Q: What does GAM give for a Si$_{\mathrm{Ga}}$ center in Mg$_2$RhGa (No. 194) (1-in-8 replacement) (remark: doubtful: it includes the strain energy of another functional's geometry)?
A: The substitution energy is -0.1 eV.

Q: What does PBEsol give for a Ge$_{\mathrm{P}}$ center (next to 3 Al and 1 In) in InAl$_5$P$_6$ (No. 21) (1-in-12 replacement)?
A: The calculated widest gap near the Fermi level is 0.822 eV and the calculated gap between filled and empty levels is 0.000 eV.

Q: What does PET-OMat-S (machine-learned potential) give for a Pd$_{\mathrm{Ag}}$ center in Ag$_2$O$_3$ (No. 43) (1-in-12 replacement)?
A: The substitution energy is -0.7 eV.

In experiments on undoped SiO2 (phase not stated), the band gap is 9.0 eV (300 K).
Q: What does HSE06 give for V substituting for Si in β-cristobalite SiO2 (I-42d) (1 in 16)?
A: The calculated widest gap near the Fermi level is 3.123 eV, the calculated gap between filled and empty levels is 3.123 eV, the net spin moment of the cell is 1 μB and the largest spin moment on one atom is 0.799 μB.

Q: What does LDA give for Cu substituting for Ge in Ba2Ga3Al4Ge (P-4m2) (1 in 4) (remark: doubtful: it includes the strain energy of another functional's geometry)?
A: The substitution energy is 0.4 eV.

Task: estimate the BEEF-vdW result for a Pb$_{\mathrm{In}}$ center in In$_2$GaAsSb$_2$ (No. 119) (1-in-10 replacement).
Answer: calculated gap between filled and empty levels 0.000 eV

Task: estimate the r²SCAN+D3(BJ) result for Ti$_2$ZrS$_3$Se$_3$ (No. 146).
Answer: volume 22 Å³/atom

Q: What does rVV10 give for Ta$_4$Se$_7$S (No. 8)?
A: The density of states within about 0.4 eV of the Fermi level is 0.516 states/eV per atom and the energy of mixing from TaS2 and TaSe2 in the R-3m structure is 0.670 meV/atom.

Task: estimate the HISS result for the (100) face of Rb$_2$PtAs$_2$ (No. 63) (13.2 Å slab).
Answer: calculated band gap 1.0 eV

Q: What does PET-OMat-S (machine-learned potential) give for a Na$_{\mathrm{Mg}}$ center in K$_2$MgC$_2$O$_6$ (No. 166) (1-in-4 replacement)?
A: The substitution energy is 2.4 eV.

As measured, bulk CdSnO3 (Pnma) has an optical gap of 3.0 eV (at an unstated temperature).
Task: estimate the OFR2 result for the (100) face of perovskite CdSnO$_3$ (11.2 Å slab).
Answer: calculated band gap 1.0 eV

Task: estimate the rVV10 result for a Bi$_{\mathrm{Se}}$ center in 2H beta-GaSe (1-in-16 replacement) (remark: doubtful).
Answer: net spin moment of the cell 0.312 μB and largest spin moment on one atom 0.077 μB